Calculated properties

Within DFT-PBE, the (11-20) surface of In4GaP3Sb2 (R3m) (6.4 Å film) (remark: doubtful: it includes the strain energy of another functional's geometry) is found to have a surface energy σ of 0.41 J/m2.

A neutral Ti vacancy in epsilon-Ti2N (P42/mnm) (24-atom cell) was studied in optB88-vdW, where its N(E) within ~0.4 eV of EF equals 0.647 states/eV per atom.

A neutral vacant potassium site (Va_K) (10-fold site) in rhombohedral K4ZnP2 (#166) (under +1% of biaxial strain in the (0001) plane, 28-atom cell, from the pure elements) was studied in DFT-PBEsol, where its E_f equals 1.76 eV.

Within DFT (LDA), zinc-blende CdTe (F-43m) is found to have an average volume per atom of 32.9 Å3/atom. Experiment gives it a volume of 34.01 Å³/atom (diffraction).

Within hybrid DFT (HSE06), a (001) film of ordered Sn0.5Ge0.5O2 (about 8 Å thick ({101} on the underlying tetragonal axes), with Se for the outermost O) is found to have a CBM depth below vacuum of 5.14 eV.

A (110) film of CoFe (about 8 Å thick) was studied in DFT-PBEsol, where its net magnetic moment μ equals 2.22 Bohr magnetons per atom.

Within DFT (LDA), a (001) film of CaGe (about 8 Å thick, with La for the outermost Ca) is found to have an average nearest-neighbour interatomic distance of 2.787 Å, a vertical height h between the lowest and highest atoms of 6.210 Å and a shortest interatomic distance between a substituted site and the remainder of the film of 3.080 Å.

A sheet of aluminum trichloride was studied in HSE06@PBE, where its calculated maximum gap around the Fermi energy equals 7.123 eV and its calculated gap between the highest occupied and lowest unoccupied levels equals 7.123 eV.

Within DFT-PBE, monoclinic W2Ta2SeSTe6 (#6) (remark: doubtful: it relaxed to a cell whose proportions differ from the given one's by over 8%) is found to have a N(E) within ~0.4 eV of EF of 0.399 states/eV per atom.

Within MACE-MPA-0 (machine-learned potential), tetragonal TaNbW3 (110) (#107) (9.1 Å film) is found to have a surface energy σ of 2.90 J/m2.

Within DFT-PBE, a gallium dopant on a silicon site (Ga_Si) (site 3 of 5) in trigonal SnSi5C4Ge2 (#156) (5% Ga) is found to have a unit cell dimension a of 3.426 Å, a c of 17.39 Å, an average of the 4 shortest interatomic distances from the doping site of 2.140 Å and a relative change in volume per atom of 0.554 %.

Within SevenNet-l3i5 (machine-learned potential), a neutral copper-on-tungsten antisite defect (Cu_W) in trigonal TiWCu (#156) (27-atom cell, from the pure elements) is found to have an E_f of 0.09 eV.

monoclinic ordered W0.8Mo0.2 (#12) was studied in r2SCAN+rVV10, where its N(E) within ~0.2 eV of EF equals 0.423 states/eV per atom.

Within HSEsol, an arsenic dopant on a selenium site (As_Se) (next to 3 Sb) in a sheet of BiSbSe3 (1 in 21) (remark: doubtful) is found to have a CBM depth below vacuum of 5.83 eV.

A sheet of rhombohedral GeSb2Se2Te2 (#160) (2 layers) was studied in rev-vdW-DF2 (remark: doubtful), where its ionisation energy equals 5.25 eV.

A sheet of Mo2S3Te (Cm) (1 layer) was studied in PBE+D3(BJ), where its calculated energy band gap equals 1.46 eV.